Calculations on V substituting for Mo in a sheet of MoSe2 (8.33% V) with DFT-PBEsol yield a calculated maximum gap around the Fermi energy of 1.496 eV and a calculated E_LUMO − E_HOMO of 0.000 eV.
With DFT (LDA), we obtain for GeSb2Se2Te2 [R3m] (remark: doubtful: it includes the strain energy of another functional's geometry) an enthalpy of formation of -0.12 eV per atom.
With PBE+D4, we obtain for an isolated sheet of P2Se3 (diphosphorus triselenide) [P21/c] (3 layers thick) a calculated smallest direct gap of 1.669 eV.
Calculations on the (110) surface of Na2LiGaAs2 [Cmce] (9.2 Å film) with HSE06@PBE yield an E_vac − E_CBM of 3.13 eV.
With DFT-PBEsol, we obtain for Heusler Co2FeGe(110) surface [Fm-3m] (8.0 Å thick) an average nearest-neighbor distance of 2.390 Å, a vertical distance between the film's topmost and bottommost nuclei of 6.281 Å and a closest atom–atom distance of 2.338 Å.
Calculations on GeNiPdSi(100) surface [Pmn21] (6.9 Å thick) with DFT-PBEsol yield a γ_surf of 1.63 J/m^2.
With DFT-PBE, we obtain for the Zr-Co-Al-Ga compound Zr6CoAlGa [P-6] (remark: doubtful: it includes the strain energy of another functional's geometry) an energy relative to the composition-weighted average of Zr6CoAl2 and Zr6CoGa2 in their P-62m forms of -0.189 meV/atom.
With PBE+D3(BJ), we obtain for an isolated sheet of BiInSe3 (bismuth indium selenide) [P21/m] (2 layers thick) an ionization energy of 5.63 eV.
Experimentally, MnSi (P213) has an ordered moment of 0.4 μB (B20, for Mn, approximate, helical ordered state). With PW91, we obtain for B20 MnSi [P213] a DOS near EF (about ±0.2 eV) of 0.625 states/eV per atom, a spin polarisation near the Fermi level of -49.39 % and a highest spin moment of any atom of 0.979 μB.
Calculations on the Pd-Ni compound PdNi [P-6m2] with EAM (force field) yield a shear modulus (VRH average) of 45.72 GPa, a polycrystalline Young's modulus (Hill) of 124.7 GPa, a C11 of 228.4 GPa, a C12 of 136.7 GPa, a C13 of 98.55 GPa and a C33 of 245.5 GPa.
With r2SCAN+D3(BJ), we obtain for a Zr atom occupying a Ti lattice site (Zr(Ti)) in GeSiTi [Fdd2] (x_Zr = 8.33%) a DOS near EF (about ±0.4 eV) of 0.331 states/eV per atom.
With DFT (r2SCAN), we obtain for a neutral missing N atom (V(N)) (site 5 of 6) in W2MoN3 (tungsten molybdenum nitride) [P3m1] (48-atom simulation cell, with respect to the elemental phases) (remark: doubtful: it includes the strain energy of another functional's geometry) a ΔEf of 1.61 eV.
Calculations on the (001) surface of ScGaO3 [C2/m] (11.7 Å film) with DFT (LDA) yield a calculated smallest direct gap of 2.306 eV.
Calculations on HfS4Si4Zr3 [I4mm] with RPBE yield an energy relative to the composition-weighted average of ZrSiS and HfSiS in their P4/nmm forms of -0.104 meV/atom.
With DFT-PBEsol, we obtain for a Br atom occupying a S lattice site (Br(S)) in cubic zinc monosulfide (x_Br = 6.25%) an a-axis lattice constant of 5.411 Å, an average nearest-neighbor distance at the 4-coordinate dopant site of 2.630 Å and a relative change in mean atomic volume of 3.156 %.
Calculations on SeO3 [C2/m] with PBE+D3(BJ) yield a highest phonon frequency at q = 0 for the cell used in the calculation of 708.4 1/cm.
With DFT-PBEsol, we obtain for LaGaSb2 [C2221] an enthalpy of formation of -0.72 eV per atom.
Calculations on scheelite-type CaF4Zn with HSE06@PBE yield a calculated smallest direct gap of 7.460 eV.
Calculations on ilmenite-type zinc tin trioxide [R-3] with PBE+D3(BJ) yield an enthalpy of formation of -1.62 eV per atom.
Calculations on HfZr5N6 [C2/m] with PET-OMat-S (machine-learned potential) (remark: without LO-TO splitting) yield a top zone-centre optical mode of 491 1/cm.
With DFT (r2SCAN), we obtain for a neutral missing Hf atom (V(Hf)) (next to 2 C and 4 N) in C2Hf3N2Zr [I4/mmm] (32-atom simulation cell) a DOS near EF (about ±0.4 eV) of 0.168 states/eV per atom.
With WC, we obtain for the (11-20) surface of GaAlN2 (gallium aluminum nitride) [R3m] (7.9 Å thick) an E_vac − E_CBM of 3.83 eV.
Calculations on the (010) surface of HfTiSi4 [Amm2] (3.6 Å film) with PET-OMAD-S (machine-learned potential) yield a γ_surf of 2.10 J/m^2.
Experimentally, YNbO4 (C2/c) has a band gap of 4.1 eV (powder, absorption edge and luminescence excitation). With HSE06@PBE, we obtain for YNbO4 (yttrium orthoniobate) [P2/c] a calculated maximum gap around the Fermi energy of 5.381 eV and a calculated E_LUMO − E_HOMO of 5.381 eV.
Calculations on a Sb atom occupying a Mg lattice site (Sb(Mg)) (next to 1 S and 3 Se) in Mg3SSeTe [P3m1] (1 of 12 replaced) with DFT-PBEsol yield a substitutional energy of 3.67 eV.
In the lab, SnO (P4/nmm) shows an ionisation energy of 4.65 eV (film, p-type, measured in air, photoelectron spectroscopy in air). Calculations on an isolated sheet of α-tin(II) oxide [P4/nmm] (4 layers thick) with PBE+D3(BJ) yield an ionization energy of 4.20 eV.
Calculations on ScAlN2 [R-3m] with DFT-PBEsol yield an average volume per atom of 9.7 Å³ per atom.
With MACE-MPA-0 (machine-learned potential), we obtain for a neutral missing Al atom (V(Al)) (5-fold site) in Ba-Al compound BaAl4 [Immm] ((100) biaxial strain ε = -3%, 25-atom cell, Ba-rich limit) a ΔEf of 0.76 eV.
With RPBE, we obtain for a thin film exposing the (001) face of HfC (hafnium(IV) carbide) (around 9 angstroms thick, outermost hafnium swapped out for tantalum) (remark: doubtful) a WF of 3.44 eV.
Calculations on the Ti-Pd-Zn compound TiPdZn2 [P4/mmm] with PET-OMat-S (machine-learned potential) yield an average volume per atom of 15.1 Å³ per atom.
Calculations on a neutral P vacancy (site 3 of 7) in GaAl6P7 [Cm] (42-atom cell) with DFT-PBE (remark: doubtful: the moment doesn't fit the electron count, so bands are partly filled on this k-mesh) yield a M_tot per cell of 0.868 μB and a highest spin moment of any atom of 0.193 μB.
With PET-OMAD-S (machine-learned potential), we obtain for TiNbC2 (titanium niobium carbide) [P2/m] an enthalpy of formation of -0.82 eV per atom.